First-principles data

* wurtzite GaP: BLYP frequency of the lowest Γ-point optical mode (negative values denote imaginary frequencies) 82.57 cm-1
* AlGa$_{3}$Ni$_{2}$La$_{2}$ [Amm2]: MACE-MPA-0 (machine-learned potential) frequency of the lowest Γ-point optical mode (negative values denote imaginary frequencies) 62.51 cm-1
* GaB$_{3}$N$_{2}$P$_{2}$ [Pmm2]: PBE+D3(BJ) frequency of the lowest Γ-point optical mode (negative values denote imaginary frequencies) -175.6 cm-1
* EuSrSe2 [P4/mmm]: DFT (PBE) frequency of the lowest Γ-point optical mode (negative values denote imaginary frequencies) 63.12 cm-1
* SnSiSe4 [C2]: DFT (LDA) frequency of the lowest Γ-point optical mode (negative values denote imaginary frequencies) -31.90 cm-1
* CdSTe$_{4}$ [Pmn2$_{1}$]: DFT (PBEsol) frequency of the lowest Γ-point optical mode (negative values denote imaginary frequencies) -61.70 cm-1
* hcp Mg, ε_[11$\bar{2}$0] = +0.75%, uniaxial: DFT (LDA) frequency of the lowest Γ-point optical mode (negative values denote imaginary frequencies) 133.3 cm-1
* 1T-SnSe$_{2}$, uniaxial [1$\bar{1}$00] strain of +3%, laterally clamped: revPBE+D3(BJ) frequency of the lowest Γ-point optical mode (negative values denote imaginary frequencies) 131.1 cm-1
* AlGaSe$_{3}$ [C2/m]: MACE-MPA-0+D3(BJ) (machine-learned potential) frequency of the lowest Γ-point optical mode (negative values denote imaginary frequencies) -52.55 cm-1
* ordered InSb$_{0.5}$As$_{0.5}$ [P$\bar{4}$m2]: DFT (PBEsol) frequency of the lowest Γ-point optical mode (negative values denote imaginary frequencies) 41.11 cm-1
* NbTi$_{2}$N$_{3}$ [Immm]: SevenNet-l3i5 (machine-learned potential) frequency of the lowest Γ-point optical mode (negative values denote imaginary frequencies) 115.6 cm-1
* α-SnSe [Pnma], -0.8% biaxial strain in the (100) plane: DFT (LDA) frequency of the lowest Γ-point optical mode (negative values denote imaginary frequencies) 33.05 cm-1
* ordered Sn$_{0.125}$Si$_{0.875}$ [Amm2], biaxially strained by +1% in the (001) plane: CHGNet 0.3.0 (machine-learned potential) frequency of the lowest Γ-point optical mode (negative values denote imaginary frequencies) 40.92 cm-1
* AlCoMnSi [F$\bar{4}$3m], ε_[111] = -0.75%, uniaxial: DFT (PBE) frequency of the lowest Γ-point optical mode (negative values denote imaginary frequencies) 236.8 cm-1
* MoPdSi [F-43m]: DFT (PBE) frequency of the lowest Γ-point optical mode (negative values denote imaginary frequencies) 190.5 cm-1
* cubic perovskite ZnRbF$_{3}$ [Pm$\bar{3}$m]: PBE+D3(BJ) frequency of the lowest Γ-point optical mode (negative values denote imaginary frequencies) 116.7 cm-1, mean electronic dielectric constant ε$_{∞}$ 2.488, mean long-wavelength refractive index 1.577, extraordinary minus ordinary refractive index 0.000 [observed: refractive index = 1.508 (powder, at 589 nm, grain immersion)]
* SnSi3 [P-4m2], -1% biaxial strain in the (110) plane: SevenNet-0 (machine-learned potential) frequency of the lowest Γ-point optical mode (negative values denote imaginary frequencies) 124.0 cm-1
* AlZnAu [F$\bar{4}$3m], in the unit cell of PtZnAl: MACE-MPA-0 (machine-learned potential) frequency of the lowest Γ-point optical mode (negative values denote imaginary frequencies) 171.9 cm-1
* Mg2CdZnO4 [R-3m]: DFT (PBEsol) frequency of the lowest Γ-point optical mode (negative values denote imaginary frequencies) 87.88 cm-1, mean electronic dielectric constant ε$_{∞}$ 4.412, mean long-wavelength refractive index 2.100
* AgAuO$_{8}$I$_{2}$ [R3m]: MACE-MPA-0+D3(BJ) (machine-learned potential) frequency of the lowest Γ-point optical mode (negative values denote imaginary frequencies) -119.9 cm-1
* L12 AgCu$_{3}$, biaxially strained by -1% in the (001) plane: DFT (r2SCAN) frequency of the lowest Γ-point optical mode (negative values denote imaginary frequencies) 127.8 cm-1
* B20 RuSi: DFT (PBE) frequency of the lowest Γ-point optical mode (negative values denote imaginary frequencies) 157.8 cm-1
* SnTiPb$_{2}$O$_{6}$ [I4mm]: MACE-MPA-0 (machine-learned potential) frequency of the lowest Γ-point optical mode (negative values denote imaginary frequencies) -73.72 cm-1
* Zn$_{2}$MgNi [P4/mmm]: DFT (PBE) frequency of the lowest Γ-point optical mode (negative values denote imaginary frequencies) 123.8 cm-1
* cubic ZrBaO$_{3}$, biaxially strained by +0.8% in the (110) plane: DFT (PBE) frequency of the lowest Γ-point optical mode (negative values denote imaginary frequencies) 75.02 cm-1, mean electronic dielectric constant ε$_{∞}$ 4.872, mean long-wavelength refractive index 2.207 [observed: unstrained ZrBaO3 (Pm-3m): electronic permittivity = 4]
* AlGaO$_{3}$ [R3m]: DFT (PBE) frequency of the lowest Γ-point optical mode (negative values denote imaginary frequencies) 170.2 cm-1
* Hg$_{2}$CaAs$_{2}$ [I4/mmm]: PET-OMat-S (machine-learned potential) frequency of the lowest Γ-point optical mode (negative values denote imaginary frequencies) -34.15 cm-1
* Ir$_{3}$Ta [Pm$\bar{3}$m], in the unit cell of CrIr$_{3}$: MACE-MPA-0 (machine-learned potential) frequency of the lowest Γ-point optical mode (negative values denote imaginary frequencies) 152.2 cm-1
* cubic CdF$_{2}$, +2.4% biaxial strain in (111), no Poisson relaxation: DFT (PBE) frequency of the lowest Γ-point optical mode (negative values denote imaginary frequencies) 161.3 cm-1, mean electronic dielectric constant ε$_{∞}$ 2.835, mean long-wavelength refractive index 1.684, extraordinary minus ordinary refractive index 0.006 [observed: unstrained CdF2 (C1 (fluorite), Fm-3m): refractive index = 1.56 (at 589 nm); unstrained CdF2 (Fm-3m): electronic permittivity = 2.4]
* Li$_{4}$NH [I4$_{1}$/a]: r2SCAN+D4 frequency of the lowest Γ-point optical mode (negative values denote imaginary frequencies) 170.4 cm-1, mean electronic dielectric constant ε$_{∞}$ 4.604, mean long-wavelength refractive index 2.146, extraordinary minus ordinary refractive index -0.135
* ordered In$_{0.25}$Ga$_{0.75}$Sb [P3m1]: MACE-MPA-0 (machine-learned potential) frequency of the lowest Γ-point optical mode (negative values denote imaginary frequencies) 21.31 cm-1
* ordered WSe$_{1.5}$S$_{0.5}$, free-standing 2D crystal, biaxially strained in plane by +1%: DFT (PBE) frequency of the lowest Γ-point optical mode (negative values denote imaginary frequencies) 95.29 cm-1